Calculated properties

Bi4InK5S8Se2 (R-3m, rhombohedral) / G0W0 from r²SCAN (with r²SCAN's spin-orbit coupling added) / theoretical E_g^dir (G0W0+SOC) 1.72 eV / theoretical ΔE_g (direct minus fundamental, SOC-corrected G0W0) 0.02 eV
Ga2GeSe2 (P3m1) / r²SCAN+rVV10 / ΔH_f -0.53 eV atom⁻¹
GeSiW (I4mm, tetragonal) / r2SCAN meta-GGA / average volume per atom 14.2 Å³/atom
CsF6NaOW (Cmc21, orthorhombic) / r2SCAN meta-GGA / average volume per atom 16.1 Å³/atom
Al3CaLaS7 (P21, monoclinic) / PBEsol, at the ground state's structure / estimated energy of the trivalent cerium 5d state below the bottom of the conduction band 0.65 eV
Ba7HgO28Sr6 (P-1, triclinic) / r2SCAN meta-GGA / ion-clamped dielectric constant (r²SCAN) 3.43
AlO3V (R-3, rhombohedral), ion: Cu, by: interstitial, directions: 1 / r²SCAN+U+rVV10 (on a learned potential's structures, which DFT didn't relax again where its forces were small, with any size correction from that potential's own relaxations) / E_m (Cu_i, lowest-barrier path) 1.55 eV
Sc2In2S (R-3m) / r2SCAN meta-GGA / rigidity modulus 27 GPa / modulus of elasticity 73 GPa
Na3MgAlSnO6 (C2) / HSE06 hybrid DFT / theoretical lowest direct bandgap 5.40 eV / theoretical E_g^SOC 5.27 eV
C2CrTi (P21/m, monoclinic) / r2SCAN meta-GGA / ΔH_f -0.42 eV atom⁻¹
Ge16La16ReTi15 (I-42m, tetragonal) / DFT (PBEsol) / D_calc 6.69 g/cm³ / formation energy with respect to competing phases 53 meV atom⁻¹ / D(E_F) 1.18 per eV per atom
LiO4Ti2 spinel (111) surface / r2SCAN meta-GGA / surface energy per unit area 1.20 J m-2
Ir2Mo3O12 (R-3c, rhombohedral) / the study of doping limits (r²SCAN, against HSE06's band edges) / p-type Fermi-level pinning energy above the valence-band maximum 0.20 eV / n-type dopability limit below the conduction-band minimum (CBM) 0.56 eV
Bi3CsHf11 (P-3m1, trigonal) / r²SCAN+rVV10 / average volume per atom 26.5 Å³/atom
In5NaSe10Tl4 (I4/mcm, tetragonal) / r²SCAN+rVV10 / average volume per atom 27.4 Å³/atom
InMo(PO4)3 (R-3), (0001) surface / r2SCAN meta-GGA / surface energy per unit area 0.65 J m-2
GeTe2Y3 (I4/mmm, tetragonal) / r2SCAN meta-GGA / D_calc 5.81 g/cm³ / formation energy with respect to competing phases 57 meV atom⁻¹ / cohesive energy (E_coh) 4.92 eV atom⁻¹ / D(E_F) 0.36 per eV per atom
HfS14V7 (P-3, trigonal) / r2SCAN meta-GGA / D_calc 4.00 g/cm³ / cohesive energy (E_coh) 4.85 eV atom⁻¹
tantala (001) surface (I4/m, tetragonal) / r2SCAN meta-GGA / surface energy per unit area 0.92 J m-2
CsO20Rb3Ti6Y4 (P1, triclinic) / r2SCAN meta-GGA / D_calc 4.89 g/cm³ / formation energy with respect to competing phases 17 meV atom⁻¹ / cohesive energy (E_coh) 6.35 eV atom⁻¹
Ce3Ge2Si (010) surface (Cmcm, orthorhombic) / RPBE / ΔE_N (RPBE) -1.02 eV
Cu2KNbSe4 (Ama2, orthorhombic) / r²SCAN+rVV10 / average volume per atom 25.3 Å³/atom [measured: volume 25.42 Å³/atom (diffraction)]
lithium bismuthate (Pnna, orthorhombic) / HSE06 hybrid DFT / ΔH_f -1.16 eV atom⁻¹
Hg10S8Se4SiTc (P1, triclinic) / HSE06 hybrid DFT / theoretical lowest direct bandgap 1.23 eV
Be4Ge19Sr4 (100) surface (I-43m, cubic) / r2SCAN meta-GGA / surface energy per unit area 0.95 J m-2
GaGe2Te (P-3m1, trigonal) / HSE06 hybrid DFT / theoretical lowest direct bandgap 0.90 eV / theoretical E_g^SOC 0.75 eV
O18Ta2Ti4Zn5 (R-3, rhombohedral), ion: Ni2+, site: Zn / NEVPT2 / Ni²⁺ ³A_2 → ³T_2 transition energy 0.95 eV / Ni²⁺ ³T_1(F) absorption band energy 1.61 eV / Ni(II) ³T1(P) d–d band energy 3.23 eV
CsAg2AsSeS3 (P1) / r²SCAN+rVV10 / average volume per atom 25.9 Å³/atom
CsLa2AgSe4 (C2/m) / r²SCAN+rVV10 / ΔH_f -1.78 eV atom⁻¹
Hf3Li2N4 (P63mc, hexagonal) / r2SCAN meta-GGA / D_calc 10.46 g/cm³ / formation energy with respect to competing phases 65 meV atom⁻¹ / cohesive energy (E_coh) 6.16 eV atom⁻¹ / D(E_F) 0.20 per eV per atom
Li2HoYTe4 (P2/m) / r²SCAN+rVV10 / D_calc 5.72 g/cm³ / formation energy with respect to competing phases 37 meV atom⁻¹
Hf3Ta2Si3 (P63/mcm), (10-11) surface / r2SCAN meta-GGA / surface energy per unit area 2.42 J m-2